Simulation summary

Crystal & Symmetry & Theory & Volume [Å³ per atom] & lab value \\
\hline
Ti$_7$MoO$_8$(SO$_4$)$_8$ & P1, no. 1 & DFT (r2SCAN) & 13.2 & - \\
PbBi$_8$Ge$_7$Se$_{20}$ & P3m1, no. 156 & r2SCAN+rVV10 & 26.4 & - \\
Mo2N & I41/amd & DFT (r2SCAN) & 12.0 & volume = 11.76 Å³/atom (diffraction) \\
TiTaMo & I4mm, no. 107 & DFT (r2SCAN) & 16.7 & - \\
V$_2$SiO$_4$ & C2/m, no. 12 & r2SCAN+U & 9.8 & - \\
dititanium carbide & R$\bar{3}$m, no. 166 & DFT (r2SCAN) & 13.2 & - \\
Zn2AlO2N & Cmc21 & hybrid DFT (HSE06) & 11.3 & - \\
Cs$_{10}$AsNS$_8$Cl$_4$ & Imm2, no. 44 & HSEsol & 37.8 & - \\
W3MnB4 & Pmm2 & DFT (r2SCAN) & 9.9 & - \\
Cu$_2$CoTeO$_6$ & I2$_1$2$_1$2$_1$, no. 24 & r2SCAN+U & 11.0 & - \\
PtC2O4N3H8Cl2 & P-1 & r2SCAN+rVV10 & 11.1 & volume = 10.68 Å³/atom (293 K, diffraction) \\
Ag$_4$Bi$_2$O$_5$ & Pnna, no. 52 & DFT (r2SCAN) & 16.5 & volume = 16.22 Å³/atom (diffraction) \\
LuHfN2 & R-3m & DFT (r2SCAN) & 12.3 & - \\
Mg$_3$Sn$_2$O$_7$ & Cmc2$_1$, no. 36 & DFT (r2SCAN) & 11.0 & - \\
ZrTi$_2$C$_2$ & R$\bar{3}$m, no. 166 & DFT (r2SCAN) & 13.4 & - \\
arsenopyrite-type FeAsTe & - & r2SCAN+rVV10 & 17.7 & - \\
Hf$_4$Co$_2$In$_5$ & Pbam, no. 55 & DFT (r2SCAN) & 19.7 & - \\
FeTaSe$_3$ & P2$_1$/m, no. 11 & r2SCAN+rVV10 & 21.9 & - \\
lead tetraborate & Pmn2$_1$, no. 31 & hybrid DFT (HSE06) & 8.6 & volume = 8.58 Å³/atom (293 K, diffraction) \\
La$_4$P$_2$I$_3$ & P$\bar{3}$m1, no. 164 & r2SCAN+rVV10 & 33.3 & - \\
Mn$_5$Cd$_2$Si & I4/mmm, no. 139 & DFT (r2SCAN) & 15.6 & - \\
ordered ZnTe$_{0.25}$S$_{0.75}$ & Pmm2, no. 25 & HSE06+D3 & 21.1 & - \\
Y$_2$Pd$_5$Au$_5$ & C2/m, no. 12 & DFT (r2SCAN) & 17.6 & - \\
ScSiS$_3$ & P$\bar{3}$1m, no. 162 & DFT (r2SCAN) & 22.5 & - \\
Rh$_{16}$W$_7$MoO$_{48}$ & Fmmm, no. 69 & DFT (r2SCAN) & 10.8 & - \\
BaMg(CO3)2 & R-3c & r2SCAN+rVV10 & 12.0 & BaMg(CO3)2 (R32): volume = 12.21 Å³/atom (diffraction) \\
MgCrVO$_4$ & Imma, no. 74 & r2SCAN+U & 10.5 & - \\
CaZn$_2$ & Imma, no. 74 & r2SCAN+rVV10 & 20.3 & - \\
Ru$_{63}$Cu & Fmm2, no. 42 & DFT-PBEsol & 13.3 & - \\
MgScAlO$_4$ & P2$_1$/m, no. 11 & DFT (r2SCAN) & 10.8 & - \\
matlockite-type BaIF & P4/nmm & r2SCAN+rVV10 & 28.5 & volume = 28.74 Å³/atom (diffraction) \\
MgMo$_3$S$_4$ & P$\bar{1}$, no. 2 & r2SCAN+rVV10 & 17.5 & - \\